First-principles data

When SrCaTi2O6 in P4/mmm is calculated with PBE, the volume is 12 Å³ per atom.
We ran revPBE on cuprite-type Ag2O and found that its volume is 19 Å³ per atom. When it is measured, the volume is 17.50 Å³/atom (diffraction).
When the lutetium manganese aluminum arsenide LuMn2AlAs in I4mm, tetragonal is calculated with SevenNet-0 (machine-learned potential), the volume is 16 Å³ per atom.
We ran PBE on Rb2SeBr6 in Fm-3m and found that its volume is 36 Å³ per atom.
When the niobium vanadium oxide NbVO4 in I4_1md, tetragonal (-4.5% uniaxial strain along [001]) is calculated with PET-OMat-S (machine-learned potential), the volume is 11 Å³ per atom.
We ran CHGNet 0.3.0+D3(BJ) (machine-learned potential) on Rb12IClBr10 in C2/m, monoclinic (at 3 GPa) and found that its volume is 31 Å³ per atom.
We ran PET-OMat-S (machine-learned potential) on Ga3N2As in Imm2 and found that its volume is 15 Å³ per atom.
When γ-TiAl in P4/mmm, tetragonal is calculated with PW91, the volume is 16 Å³ per atom.
When the strontium tin ruthenium oxide Sr2SnRuO6 in I4/m, tetragonal is calculated with LDA, the volume is 12 Å³ per atom.
When zinc blende GaN in F-43m, cubic (+2% biaxial strain in the (110) plane) is calculated with r²SCAN, the volume is 12 Å³ per atom. Experimentally, unstrained GaN (P63mc) has a volume of 11.52 Å³/atom (diffraction).
When rutile SnO2 in P42/mnm is calculated with PBE, the volume is 13 Å³ per atom. Experimentally, SnO2 (P42/mnm) has a volume of 11.97 Å³/atom (diffraction).
When the barium aluminum lead oxide BaAl2PbO6 in P4/mmm, tetragonal (at 1.5 GPa) is calculated with PET-OMat-S (machine-learned potential), the volume is 12 Å³ per atom.
We ran SevenNet-l3i5 (machine-learned potential) on the titanium molybdenum boride TiMo2B6 in R-3m, rhombohedral and found that its volume is 9 Å³ per atom.
When the manganese copper oxide Mn3Cu3O8 in R-3m, rhombohedral is calculated with PBE+U, the volume is 11 Å³ per atom.
We ran r²SCAN on HfMoCN in R3m, rhombohedral and found that its volume is 11 Å³ per atom.
When CsCl-type AgCd is calculated with PBE, the volume is 19 Å³ per atom. When AgCd (Pm-3m) is measured, the volume is 18.46 Å³/atom (diffraction).
When WTeO6 in P4mm, tetragonal is calculated with PBE, the volume is 14 Å³ per atom.
We ran rigid-ion Morse (force field) on Li8SnO6 in R-3 (+2% biaxial strain in the (10-10) plane) and found that its volume is 9 Å³ per atom. In experiments on unstrained Li8SnO6 (R-3), the volume is 8.77 Å³/atom (diffraction).
When ZrReS2Te2 in P-6m2, hexagonal is calculated with PBE+D3(BJ), the volume is 22 Å³ per atom.
We ran PBEsol on TiNbRu4NiAl3 in Amm2 and found that its volume is 14 Å³ per atom.
We ran PBE+D3(BJ) on NbReS2Se2 in P-6m2, hexagonal (-1.5% biaxial strain in the (0001) plane) and found that its volume is 19 Å³ per atom.
When LiPtInPb in F-43m is calculated with PET-OMat-S (machine-learned potential), the volume is 20 Å³ per atom.
When Y2Hf2O7 pyrochlore is calculated with MACE-MPA-0+D3(BJ) (machine-learned potential), the volume is 13 Å³ per atom.
When zinc blende Si0.5Ge0.5 in F-43m, cubic is calculated with PET-MAD-S 1.6 (machine-learned potential), the volume is 21 Å³ per atom.